Crystal & Symmetry & System & experiment & Theory & Remark & Result \\
\hline
trigonal Nb$_{3}$TaN$_{4}$ & P3m1 & - & - & PET-OMAD-S (machine-learned potential) & without LO-TO splitting & top optical phonon 612 cm⁻¹ \\
tetragonal NiCoSi$_{4}$ & P4/mmm & -2% strain applied along the [001] axis & - & GFN1-xTB (tight binding) & - & energy relative to the unstrained cell 1.256 meV/atom; uniaxial stress, positive in tension -1.552 GPa \\
orthorhombic TiBaO$_{2}$S & Pmm2 & - & - & LDA & doubtful & mean electron mass 0.48 electron masses \\
CdMn2ZnSe4 & Pm & +3% biaxial strain in the (100) plane & - & AM05+U & - & net moment 0.00 μB per atom \\
monoclinic AsAl$_{2}$BN$_{4}$ & Pm & - & - & PBE & - & computed smallest direct gap 2.357 eV \\
ZrTi3O8 & P1 & on the lattice of Hf3ZrO8 & - & LDA & - & computed smallest direct gap 2.397 eV \\
Cd3Zn3S5Te & P3m1 & - & - & PBE & - & volume 24.6 Å³ per atom \\
monoclinic VTaLi$_{2}$N$_{4}$ & C2/m & - & - & MACE-MPA-0 (machine-learned potential) & without LO-TO splitting & top optical phonon 633 cm⁻¹ \\
trigonal Al$_{2}$LaYO$_{6}$ & P$\bar{3}$m1 & - & - & MACE-MPA-0 (machine-learned potential) & - & energy of formation -3.29 eV per atom \\
layered perovskite Sr2MoO4 & I4/mmm & at 8 GPa & Sr2MoO4 (I4/mmm) at ambient pressure: band gap = 0 eV (a metal, no gap) & PBEsol & - & computed band gap 0.00 eV \\
tetragonal GeBiSbSe$_{4}$ & I$\bar{4}$m2 & P = 4.5 GPa & - & PBEsol & - & change in volume -6.636 % \\
rhombohedral WZrSiN & R3m & P = 20 GPa & - & revPBE & - & computed band gap 0.00 eV \\
In2Al2S5O & C2 & +2% uniaxial strain along [100] & - & r2SCAN & - & volume 18.1 Å³ per atom \\
tetragonal CaTa$_{2}$O$_{6}$ (calcium metatantalate) & P4$_{2}$/mnm & (100) biaxial strain, ε = +0.8% & - & PBE & - & computed smallest direct gap 2.589 eV \\
tetragonal ZnSbAsO & P4/nmm & - & - & LAK & - & density of states within about 0.2 eV of the Fermi level 0.084 states/eV per atom \\
monoclinic GaInAsSb & Pm & under biaxial strain of -4.5% in the (010) plane, other dimensions fixed & - & PBEsol & - & energy relative to the unstrained cell 50.61 meV/atom; mean in-plane stress, positive in tension -6.862 GPa \\
trigonal Zn$_{2}$SeTe & P3m1 & - & ZnSe0.5Te0.5 (alloy, F-43m): band gap = 2.3 eV & r2SCANh & - & computed band gap 1.50 eV \\
tetragonal TiO$_{2}$ (titania) & P4$_{2}$/mnm & in the ZrO$_{2}$ lattice & unstrained TiO2 (phase not stated): bulk modulus = 214 GPa (adiabatic) & MACE-MPA-0 (machine-learned potential) & - & bulk modulus 34 GPa \\
tetragonal Ti$_{2}$CN & P4/mmm & - & - & GFN1-xTB (tight binding) & without LO-TO splitting & top optical phonon 503 cm⁻¹ \\
rock-salt niobium(IV) carbide & - & (001) biaxial strain, ε = -1.6% & unstrained NbC (Fm-3m): volume = 11.16 Å³/atom (diffraction) & LDA & - & volume 10.6 Å³ per atom \\
tetragonal Ni$_{3}$CoFe$_{2}$Mn$_{2}$ & P4mm & (001) biaxial strain, ε = -1.5% & - & PBEsol & - & net moment 0.92 μB per atom \\
orthorhombic Mo$_{5}$Ta$_{3}$ & Pmmm & (010) biaxial strain, ε = +1.5% & - & r2SCAN & - & volume 16.7 Å³ per atom \\
hexagonal NbP (niobium monophosphide) & P6$_{3}$/mmc & - & - & PBEsol & - & volume 15.8 Å³ per atom \\
cubic germanium monotelluride & - & - & GeTe (R3m): optical gap = 0.8 eV (crystalline, approximate absorption edge, probably Burstein-shifted above the true gap) & HSE06 & - & computed band gap 0.55 eV \\